Calculated properties

Calculations on marcasite-type iron diselenide (space group Pnnm, No. 58) (+2% (010) biaxial strain) with GW (G0W0 from PBE) yield a calculated direct band gap of 0.726 eV. Calculations on Bi₂Mg₂Ba (space group P-3m1, No. 164) with GLLB-SC yield a calculated direct band gap of 1.659 eV. Calculations on Sc2InGaO6 (space group Cm) with HSE06 yield a calculated direct band gap of 4.513 eV. Calculations on AlGa₂InAs₄ (space group Pm, No. 6) (under uniaxial strain of +2.4% in the [010] direction) with GW (G0W0 from PBE) yield a calculated direct band gap of 1.117 eV. With r2SCAN+rVV10, we obtain for scandium niobate (space group P-4m2, No. 115) a calculated direct band gap of 2.518 eV. As measured, ScNbO4 (monoclinic wolframite-type, P2/c) has a band gap of 4.8 eV (powder, UV-vis diffuse reflectance). Calculations on Ge₂Y₂Te₅ (space group P-3m1, No. 164) with PBE yield a calculated direct band gap of 0.930 eV. With PBEsol, we obtain for rutile TiO2 (space group P42/mnm) a calculated direct band gap of 1.869 eV. As measured, it has a smallest direct gap of 3.2 eV (rutile). With GW (G0W0 from PBE), we obtain for MoSTe (space group R3m, No. 160) a calculated direct band gap of 1.846 eV. Calculations on hexagonal LaCl3 (space group P63/m) with PBE yield a calculated direct band gap of 3.972 eV. Experimentally, it has a band gap of 7.0 eV. Calculations on Al₂SeS (space group R3m, No. 160) with HSE06@PBE yield a calculated direct band gap of 3.318 eV. With revTPSS, we obtain for Ca₄CCl₄ (space group I4/mmm, No. 139) a calculated direct band gap of 0.797 eV. Calculations on AlGaIn₂O₆ (space group R3, No. 146) (+3% strain along [11-20], no Poisson relaxation) with LDA yield a calculated direct band gap of 1.876 eV. With GFN1-xTB (tight binding), we obtain for γ-Si3N4 (space group Fd-3m) (-0.8% biaxial strain in the (001) plane) a calculated direct band gap of 4.529 eV. Experimentally, unstrained Si3N4 (γ, spinel, Fd-3m) has a band gap of 5.05 eV. With mBJ, we obtain for In₂PAs (space group P-4m2, No. 115) ([110]–[001] shear strain: +3.6%) a calculated direct band gap of 0.971 eV. Calculations on a sheet of CdCl2 with WC yield a calculated direct band gap of 3.786 eV. Calculations on LaGaSc2O6 (space group R3) (on the lattice of LaGaAl2O6) with HSE06 yield a calculated direct band gap of 6.514 eV. Calculations on a sheet of Ga2TeSe with HSE06 yield a calculated direct band gap of 1.985 eV. With AM05, we obtain for SrBaO₂ (space group P4/mmm, No. 123) a calculated direct band gap of 2.169 eV. With HSE06, we obtain for gallium(III) oxide (space group R3m, No. 160) (in the Al₂O₃ lattice) a calculated direct band gap of 5.047 eV. Experiment gives unstrained Ga2O3 (β, C2/m) a smallest direct gap of 4.9 eV (ARPES). Calculations on lanthanum yttrium oxide (space group P3m1, No. 156) (-1.2% (0001) biaxial strain) with GW (G0W0 from PBE) yield a calculated direct band gap of 6.052 eV. With r²SCAN, we obtain for Sc₂GeSiO₇ (space group Cm, No. 8) a calculated direct band gap of 5.068 eV. Calculations on Li₂Na₂OTe (space group R3m, No. 160) with r²SCAN yield a calculated direct band gap of 1.596 eV. Calculations on SnTiS₄ (space group P3m1, No. 156) with HSE06 yield a calculated direct band gap of 1.403 eV. Calculations on Rh2O3(III)-type indium(III) oxide with HSE06@PBE yield a calculated direct band gap of 2.304 eV. In the lab, In2O3 (cubic bixbyite, Ia-3) shows a band gap of 2.7 eV (single crystal, photoemission). With HSE06, we obtain for HfSSe (space group P-3m1, No. 164) a calculated direct band gap of 1.724 eV. With HSE06@PBE, we obtain for In5Ga3O12 (space group P1) (+2% biaxial strain in the (001) plane) a calculated direct band gap of 2.444 eV. Calculations on GaSc₂N₃ (space group P-6m2, No. 187) (ordered, space group P3m1, 33% unlike pairs) with PBEsol yield a calculated direct band gap of 0.850 eV. Calculations on GaInO₃ (space group R-3, No. 148) with r²SCAN yield a calculated direct band gap of 2.600 eV. In experiments on GaInO3 (β-Ga2O3 type, C2/m), the band gap is 3.3 eV (approximate). With HSE06+D3(BJ), we obtain for SnSSe (space group P3m1, No. 156) (in the GeSSe lattice) a calculated direct band gap of 2.133 eV. With PBE, we obtain for PF₄I (space group P4/nmm, No. 129) a calculated direct band gap of 1.829 eV. With HSE06@PBE, we obtain for SnGe3Si2N8 (space group Pm) a calculated direct band gap of 3.360 eV. With HSE06@PBE, we obtain for Ba₂S₃ (space group I4₁md, No. 109) (+4.5% strain along [001], no Poisson relaxation) a calculated direct band gap of 2.605 eV.